Simulation summary

| Compound | Space group | Case | Theory | Remark | Result | experiment |
|---|---|---|---|---|---|---|
| TiMo2NbC2 | Pm | - | r²SCAN+rVV10 | - | E<sub>f</sub> -0.5 eV/atom | - |
| AlPdRh<sub>2</sub> | P4/mmm | - | optB88-vdW | doubtful: it includes the strain energy of another functional's geometry | E<sub>f</sub> -0.5 eV/atom | - |
| Al<sub>4</sub>SrY | F-43m | - | r2SCAN | - | lowest q = 0 optical phonon frequency ν<sub>opt</sub> (minus sign if imaginary) 142.4 1/cm | - |
| CdPb<sub>3</sub>Se<sub>4</sub>Sn<sub>2</sub>Te<sub>2</sub> | C2 | - | HSE06 | doubtful: the cell and its end members may not have kept one structure | ΔH<sub>mix</sub> relative to Pb<sub>2</sub>SnSe<sub>2</sub>Te (Immm) and Cd<sub>2</sub>SnSe<sub>2</sub>Te (Immm) 4.075 meV atom⁻¹ | - |
| Sc2AsSe | Pmmn | - | PBEsol | - | volumetric mass density 5.101 g/cm³; mean nearest-neighbour (NN) spacing 2.664 Å; a-axis length 3.830 Å; unit cell dimension b 5.395 Å; lattice constant c 7.682 Å; average distance from the Sc site to its 6 nearest neighbors 2.708 Å | - |
| Al<sub>2</sub>GaN<sub>3</sub> | Imm2 | +1.5% [001] uniaxial strain | rMGGAC | doubtful: the run may have ended in a false, metastable or unconverged electronic or spin state | calculated minimum vertical band gap 4.117 eV | Al2GaN3 (alloy, P63mc): band gap = 4.87 eV (film, optical transmittance and reflectance) |
| Al<sub>2</sub>GaInN<sub>4</sub> | Pmm2 | - | PBEsol | - | E<sub>f</sub> -0.8 eV/atom | - |
| Sn2SiC | P3m1 | +2% uniaxial strain along [0001], other dimensions held | LDA | - | lowest q = 0 optical phonon frequency ν<sub>opt</sub> (minus sign if imaginary) 65.28 1/cm | - |
| Br<sub>2</sub>CdCl<sub>4</sub>CsIn | C2 | lattice fixed to that of CsZnInBr<sub>2</sub>Cl<sub>4</sub> | PBEsol | - | lowest q = 0 optical phonon frequency ν<sub>opt</sub> (minus sign if imaginary) 37.33 1/cm; average ε<sub>∞</sub> 3.071; zero-frequency electronic refractive index (directional average) 1.752 | - |
| CdHg3SeTe3 | R3m | - | HSE06 | - | calculated minimum vertical band gap 0.246 eV | - |
| AgAl<sub>5</sub>Ga | P4/mmm | - | PBEsol | - | E<sub>f</sub> 0.0 eV/atom | - |
| GeInK | P-6m2 | - | RPA@r²SCAN | - | E<sub>f</sub> -0.1 eV/atom | - |
| Al2BP3 | I-4m2 | +2.25% shear strain between [110] and [001] | r2SCAN | - | E<sub>strained</sub> − E<sub>unstrained</sub> 2.146 meV atom⁻¹; σ<sub>shear</sub> 1.758 GPa | - |
| CuNiTe | F-43m | - | LDA | without LO-TO splitting | highest Γ-point phonon frequency 227 1/cm | - |
| Mg3Nd | Fm-3m | - | r2SCAN | - | cell volume per atom 26 Å3/atom | volume = 25.23 Å³/atom (diffraction) |
| MgO<sub>3</sub>Zn<sub>2</sub> | P3m1 | - | r2SCAN | - | orientation-averaged phonon thermal conductivity at 300 K 39.03 W/mK; lattice thermal conductivity κ<sub>⊥</sub> (normal to c) at 300 K 42.36 W/mK; κ<sub>L</sub>,c(300 K) 32.37 W/mK; average κ<sub>L</sub> at 300 K (isotopically pure) 42.25 W/mK | - |
| I<sub>3</sub>KRbTl | C2/c | - | LDA | doubtful | average electron effective mass 0.36 m₀ | - |
| vanadium(IV) oxide | Fm-3m | - | LDA | - | density of states within about 0.2 eV of the Fermi energy 0.686 states/eV per atom; average v<sub>F</sub> 1.442 10⁵ m/s; spin polarization near E<sub>F</sub> 99.99 %; largest single-site spin moment (m<sub>max</sub>) 0.999 Bohr magnetons | - |
| AgNiSn | I4/mmm | - | MACE-MPA-0 (machine-learned potential) | - | cell volume per atom 18 Å3/atom | - |
| GaGe<sub>2</sub>ScSe<sub>5</sub> | P3m1 | - | rev-vdW-DF2 | - | density of states within about 0.2 eV of the Fermi energy 0.348 states/eV per atom | - |
| Nb<sub>2</sub>PdSe<sub>6</sub> | C2/m | lattice fixed to that of PdNb<sub>2</sub>S<sub>6</sub> | rVV10 | without LO-TO splitting | highest Γ-point phonon frequency 295 1/cm | - |
| LiSe<sub>2</sub>Zr | P-3m1 | - | HSE06 | - | cell volume per atom 20 Å3/atom | - |
| zinc tin nitride | I-42d | lattice fixed to that of ZnTiN<sub>2</sub> | r2SCAN | - | mean nearest-neighbour (NN) spacing 1.971 Å; average distance from the Sn site to its 4 nearest neighbors 2.007 Å | - |
| B4 magnesium selenide | - | - | LDA | - | cell volume per atom 26 Å3/atom | - |